First-principles data

Formula & Symmetry & Case & Theory & Remark & Result & lab value \\
\hline
Al1 C2 & P6/mmm & same cell size and shape as AlB$_2$ & DFT (r2SCAN) & - & electronic DOS in a window of about ±0.2 eV centered on the Fermi energy 0.363 states/eV per atom; ⟨v$_F$⟩ 9.513 10⁵ m/s & - \\
HfZrN2 & C2/m & +3% uniaxial strain along [100] & DFT (PBE) & - & distance from N to its farthest first-shell neighbor 2.331 Å; mean strain normal to the load axis -0.832 % & - \\
anti-NiAs-type NbN & - & - & DFT (PBEsol) & - & electronic DOS in a window of about ±0.2 eV centered on the Fermi energy 0.201 states/eV per atom; ⟨v$_F$⟩ 4.771 10⁵ m/s; total energy per atom referenced to the wurtzite (B4) structure -439.1 meV/atom & - \\
Hg1 Mg1 Pb3 Te5 & R3m & pressurized to 6 GPa & DFT (PBE) & - & calculated bandgap 0.00 eV & - \\
Se1 Si1 Sr3 & P3m1 & pressurized to 1 GPa & r2SCANh & - & calculated bandgap 1.29 eV & - \\
ZrSi & P63/mmc & +0.8% biaxial strain in the (0001) plane & DFT (LDA) & - & average volume per atom 19.8 Å^3/atom & unstrained ZrSi (Cmcm): volume 17.49 Å³/atom (diffraction) \\
W3Mo5N8 & P-3m1 & at 6 GPa & DFT (r2SCAN) & - & electronic DOS in a window of about ±0.4 eV centered on the Fermi energy 0.347 states/eV per atom & - \\
KCdSb & P4/nmm & -1.5% uniaxial strain along [110] & DFT (r2SCAN) & - & cell parameter a 4.799 Å; c lattice constant 8.328 Å; volumetric mass density 4.732 g/cc; mean nearest-neighbour distance 3.160 Å; minimum first-shell coordination distance d$_{min}$ of Sb 2.972 Å; distance from Sb to its farthest first-shell neighbor 2.972 Å & unstrained KCdSb (tetragonal, P4/nmm): a = 4.778, c = 8.277 Å (powder XRD) \\
Li3OCl & Pm-3m & +1.5% biaxial strain in the (111) plane & DFT (PBEsol) & - & static ε$_r$ 16.5 & - \\
chlorargyrite (AgCl) & - & (110) biaxial strain, ε = -3% & DFT (PBE) & without LO-TO splitting & highest Γ-point phonon frequency 132 1/cm & unstrained AgCl (Fm-3m): highest zone-centre phonon 119 cm⁻¹ (25 K, far-infrared reflection) \\
WSSe & - & sheet & HSEsol & doubtful & ionization energy 6.26 eV & - \\
Nb1 S5 Se3 Sn3 & P3m1 & - & rev-vdW-DF2 & - & average volume per atom 22.6 Å^3/atom & - \\
Hf3 O8 Zr1 & I$\bar{4}$2m & - & DFT (LDA) & - & CBM effective mass 0.78 m0 & - \\
brannerite-type CdV$_2$O$_6$ & - & (010) biaxial strain, ε = +2% & revPBE & - & CBM effective mass 1.67 m0 & - \\
HfZrSe4 & - & sheet, +1.6% biaxial strain in its plane & HSE06@PBE & - & E$_{vac}$ − E$_{CBM}$ 4.60 eV & - \\
Al1 As6 Ga2 In3 & P3m1 & - & DFT (PBE) & - & average volume per atom 27.1 Å^3/atom & - \\
S2 Se2 Si1 Sn1 & P2/m & - & PBE+D3(BJ) & - & volumetric mass density 4.622 g/cc; mean nearest-neighbour distance 2.430 Å; cell parameter a 5.998 Å; lattice parameter b 3.578 Å; c lattice constant 6.178 Å; conventional unit cell angle β 91.80 ° & - \\
Cu1 K1 Mo1 N2 & P$\bar{4}$m2 & - & PET-OMat-S (machine-learned potential) & without LO-TO splitting & highest Γ-point phonon frequency 465 1/cm & - \\
GeSiO4 & Fmmm & - & DFT (r2SCAN) & - & CBM effective mass 0.54 m0 & - \\
Ge5 Si3 & Pm & (010) biaxial strain, ε = +1% & AM05 & - & calculated E$_g$ (direct) 0.361 eV & - \\
As1 Au1 Cl1 Sb1 & P3m1 & pressurized to 2 GPa & DFT (PBE) & - & electronic DOS in a window of about ±0.4 eV centered on the Fermi energy 0.452 states/eV per atom & - \\
half-Heusler TiCoSb & F$\bar{4}$3m & (111) biaxial strain, ε = -2% & DFT (PBE) & - & total energy per atom referenced to zero strain 10.67 meV/atom; mean in-plane stress σ$_∥$ (positive = tensile) -5.039 GPa & - \\
In8 S2 Se3 Te3 & P3m1 & - & PBE+D3(BJ) & - & ΔE$_f$ -0.40 eV atom⁻¹ & - \\
CdI2-type FeI$_2$ & - & (0001) biaxial strain, ε = +1% & rev-vdW-DF2 & - & average volume per atom 30.4 Å^3/atom & - \\
Zn4Ga2O7 & P63/mmc & - & DFT (PBEsol) & - & average volume per atom 11.2 Å^3/atom & - \\
Cu3 Sb1 Te4 & R3m & pressurized to 1.5 GPa & DFT (r2SCAN) & - & electronic DOS in a window of about ±0.2 eV centered on the Fermi energy 0.512 states/eV per atom & - \\
HgSnSTe & P4/mmm & - & DFT (PBE) & - & ΔE$_f$ -0.16 eV atom⁻¹ & - \\
Fe1 Ir3 Sn4 & R3 & - & RPBE & not the ground state & net spin moment 0.19 μB/atom & - \\
Ag4 Ni1 O3 & C2/c & - & PBE+U & - & cell parameter a 11.94 Å; lattice parameter b 5.603 Å; c lattice constant 7.645 Å; conventional unit cell angle β 107.5 ° & - \\
Cd2 Mg1 Te3 & P3m1 & - & WC & - & calculated E$_g$ (direct) 1.022 eV & - \\
Ti2N2FBr & Pmm2 & - & GW (G0W0@PBE) & - & calculated E$_g$ (direct) 1.551 eV & - \\
InGaS3 & P63/mmc & - & DFT (r2SCAN) & - & average volume per atom 21.2 Å^3/atom & - \\